DFT results

With HSE06 hybrid DFT, we obtain for CoCuO4 (I4_1md) (P = 16 GPa) a calculated Eg of 0.00 eV.

With HSE06 hybrid DFT, we obtain for Ag2PSbSr2 (P-6m2) (P = 2 GPa) a calculated Eg of 0.41 eV.

With DFT (PBEsol), we obtain for O5Ta2 (Pbam) a calculated Eg of 2.94 eV. As measured, O5Ta2 (orthorhombic) has a band gap of 4.1 eV.

Calculations on BaGa2YZn2 (P-3m1) with DFT (PBEsol) yield a calculated Eg of 0.00 eV.

With GW (G0W0 from PBE), we obtain for CdS (P3m1) a calculated Eg of 1.88 eV. When CdS (greenockite, P63mc) is measured, the band gap is 2.4 eV.

With GW (G0W0 from r2SCAN), we obtain for O4PSc (Cmcm) a calculated Eg of 6.53 eV. In experiments on O4PSc (I41/amd), the band gap is 7.2 eV.

With HSE06 hybrid DFT, we obtain for MnO6PdPt (P-31c) a calculated Eg of 2.39 eV.

Calculations on Co5NiRu2 (I4/mmm) with DFT-LDA yield a calculated Eg of 0.00 eV.

Calculations on Mo2S3Se (R3m) with DFT-LDA yield a calculated Eg of 0.23 eV. In the lab, Mo2S3Se (alloy, P63/mmc) shows an optical gap of 1.79 eV (1 layer, photoluminescence).

Calculations on LiZr4 (C2/m) with vdW-DF-cx yield a calculated Eg of 0.00 eV.

With rVV10, we obtain for CH4N2Se (Pmc2_1) a calculated Eg of 2.63 eV.

With TM, we obtain for CoCu5Pd3 (Imm2) (P = 20 GPa) a calculated Eg of 0.00 eV.

With PBE0, we obtain for BeCuGaSe3 (Cc) (+1% biaxial strain in the (001) plane) a calculated Eg of 2.68 eV.

Calculations on HgTl4P4Te (R3m) with DFT-LDA yield a calculated Eg of 0.00 eV.

With PBEsol+D3(BJ), we obtain for Cu2GeS3 (Imm2) (P = 5 GPa) a calculated Eg of 0.00 eV. In experiments on Cu2GeS3 (Cc) at ambient pressure, the band gap is 1.59 eV (exciton photoluminescence).

With DFT (PBEsol), we obtain for AlBa2P2 (Cmc2_1) a calculated Eg of 0.00 eV.